non-SCC DFTB (tight binding) predicts that hexagonal SiO$_{2}$ [P6$_{4}$22] (+1.5% uniaxial deformation along [1-100]) has an atomic volume of 13.1 A^3/atom. Experiment gives unstrained SiO2 (P6222) a volume of 13.23 Å³/atom (diffraction).
PET-OMAD-S (machine-learned potential) gives RbScH4 [I-4m2] an atomic volume of 15.7 A^3/atom.
DFT (r2SCAN) predicts that monoclinic Bi$_{2}$In$_{3}$Ag$_{3}$ [Pm] (ε$_{biax}$ = -1% in the (001) plane) has an atomic volume of 24.8 A^3/atom.
PET-OMat-S (machine-learned potential) predicts that orthorhombic NbTa$_{3}$O$_{10}$ [Pmm2] (+3% uniaxial deformation along [001]) has an atomic volume of 13.0 A^3/atom.
DFT (r2SCAN) predicts that tetragonal BVO$_{4}$ [I-4] (at 6 gigapascals) has an atomic volume of 11.1 A^3/atom.
PET-OMat-S (machine-learned potential) gives trigonal CuKSeO$_{6}$ [P312] (at 12 gigapascals) an atomic volume of 12.1 A^3/atom.
DFT (PBEsol) predicts that V2TaNbSe8 [C2/m] has an atomic volume of 20.4 A^3/atom.
Stillinger-Weber (force field) gives Hg2STe [P3m1] (+0.5% biaxial strain in the (0001) plane) an atomic volume of 29.2 A^3/atom.
PET-OMat-S (machine-learned potential) gives trigonal ZnHgS$_{2}$ [P3m1] (ε$_{biax}$ = +1% in the (11-20) plane) an atomic volume of 23.7 A^3/atom.
MACE-MPA-0 (machine-learned potential) gives tetragonal V$_{2}$YLaO$_{6}$ [P4/mmm] (remark: not the ground state) an atomic volume of 12.1 A^3/atom.
MACE-MPA-0 (machine-learned potential) gives rhombohedral Hg$_{5}$STe$_{4}$ [R3m] an atomic volume of 35.1 A^3/atom.
LAK gives tetragonal Ru$_{2}$BaP$_{2}$ [I4/mmm] an atomic volume of 20.7 A^3/atom.
DFT (PBEsol) predicts that CsCl-type HfPt has an atomic volume of 17.9 A^3/atom. Experiment gives it a volume of 16.85 Å³/atom (diffraction).
DFT (PBE) predicts that Sc2In2AlGaN6 [#6] (-1% isotropic strain within the (010) plane) has an atomic volume of 11.1 A^3/atom.
SevenNet-l3i5 (machine-learned potential) gives B3 TiC an atomic volume of 13.2 A^3/atom. Measurements on TiC (Fm-3m) find a volume of 10.13 Å³/atom (diffraction).
MACE-MPA-0+D3(BJ) (machine-learned potential) predicts that MgZnSi2O6 [C2/c] has an atomic volume of 11.1 A^3/atom.
PET-MAD-S 1.6 (machine-learned potential) predicts that tetragonal ReWO$_{6}$ [P4/mmm] (at 3 gigapascals) has an atomic volume of 13.2 A^3/atom.
r²SCAN+D3(BJ) predicts that tetragonal TeI$_{2}$ [P4$_{2}$/mnm] has an atomic volume of 49.2 A^3/atom.
EAM (force field) gives CsCl-type AlPd an atomic volume of 16.1 A^3/atom.
PET-OMat-S (machine-learned potential) gives rhombohedral BiCd$_{2}$Cl [R3m] an atomic volume of 37.2 A^3/atom.
PET-MAD-S 1.6+D3(BJ) (machine-learned potential) gives 2H-SnS2 [P-3m1] an atomic volume of 22.9 A^3/atom.
DFT (r2SCAN) gives orthorhombic Ta$_{3}$W$_{2}$ [Fmmm] (-2% uniaxial deformation along [100]) an atomic volume of 17.0 A^3/atom.
DFT (PBEsol) gives GaAlB2N4 [Cm] (Cm order with 46% unlike pairs) an atomic volume of 8.4 A^3/atom.
DFT (r2SCAN) gives tetragonal Fe$_{2}$CrHf [P4/mmm] an atomic volume of 13.0 A^3/atom.
DFT (PBEsol) gives InAl3O6 [R3] (+0.8% biaxial strain in the (0001) plane) an atomic volume of 9.6 A^3/atom.
PET-MAD-S 1.6 (machine-learned potential) gives AlB2-type TaB2 [P6/mmm] an atomic volume of 9.1 A^3/atom. Measurements on it find a volume of 8.98 Å³/atom (diffraction).
DFT (PBEsol) gives monoclinic Au$_{3}$Pd$_{2}$Ir [C2/m] (ε$_{biax}$ = -1.6% in the (100) plane) an atomic volume of 15.6 A^3/atom.
PET-OMat-S+D3(BJ) (machine-learned potential) gives wurtzite GaN (+0.5% uniaxial deformation along [11-20]) an atomic volume of 11.5 A^3/atom. As measured, unstrained GaN (P63mc) has a volume of 11.52 Å³/atom (diffraction).
rVV10 predicts that WMoTe4 [Pmmn] (-1.5% uniaxial strain along [001]) has an atomic volume of 26.4 A^3/atom.
MEAM (force field) gives tetragonal Al$_{6}$Co [I4/mmm] an atomic volume of 15.1 A^3/atom.
PBE+D3(BJ) predicts that monoclinic Sn$_{2}$SSe$_{3}$ [P2/m] has an atomic volume of 24.8 A^3/atom.
GFN1-xTB (tight binding) gives rhombohedral W$_{4}$SeS$_{7}$ [R3m] (ε$_{biax}$ = +1% in the (0001) plane) an atomic volume of 17.4 A^3/atom.